DFT results

* Sn3GeO8 in C2/m, +3% biaxial strain in the (001) plane, other dimensions held: rigid-ion Morse (force field) total energy per atom referenced to zero strain 31.27 meV/atom, average in-plane stress (σxx + σyy)/2 (tensile > 0) 13.83 GPa
* monoclinic ordered NiSi₀.₂₅Ge₀.₇₅ in Pm, No. 6: r2SCAN (remark: doubtful: it includes the strain energy of another functional's geometry) formation energy -0.32 eV per atom
* SnGe2O6 in C222: PBEsol cell volume per atom 18.3 Å3/atom
* trigonal ZrSiC₂ in P3m1, No. 156: PBE formation energy -0.09 eV per atom
* NaY2FeO6 in R-3, +3% uniaxial strain along [0001]: mBJ largest atomic spin magnetic moment 2.489 μ_B
* beta-MoSi2 in P6222: PBE formation energy -0.47 eV per atom; vs experimental value: MoSi2 (I4/mmm): formation enthalpy -132 kJ/mol (298 K, Knudsen effusion)
* tetragonal ordered Sc₀.₅Al₀.₅N in P4/mmm, No. 123: PBEsol bulk modulus B 227 GPa
* vanadium(IV) telluride (VTe₂), atomically thin sheet: PW91 E_vac − EF 4.65 eV
* SnSi4C5 in R3m: PBE lattice parameter a 3.192 Å, unit-cell edge length c 39.45 Å, mass density 4.165 g/cc, nearest-neighbor distance averaged over all atoms 1.911 Å
* Pb2ZrTiO6 in I4/m: RPBE calculated energy gap 2.16 eV
* hexagonal MgSn₃ in P6₃/mmc, No. 194: PBEsol formation energy -0.08 eV per atom
* layered hexagonal AlN in P63/mmc, +1.5% biaxial strain in the (10-10) plane: PBE (remark: without LO-TO splitting) highest-frequency Γ mode without LO–TO splitting 674 cm⁻¹; vs experimental value: AlN (F-43m): highest zone-centre phonon 646 cm⁻¹ (film, infrared spectroscopic ellipsometry)
* Al2VO5 in I41/amd: PBE+U total magnetic moment per atom 0.00 μ_B/atom
* cubic Ir₃Ge₇ in Im3̄m, No. 229, -0.5% uniaxial strain along [001]: r2SCAN cell volume per atom 16.5 Å3/atom
* rhombohedral Li₂CaSi₂O₆ in R3̄, No. 148: MACE-MPA-0 (machine-learned potential) C44 1.30 GPa, Poisson's ratio νH in the Hill approximation 0.342
* rhombohedral YSc₃B₄O₁₂ in R32, No. 155: PBE calculated energy gap 4.59 eV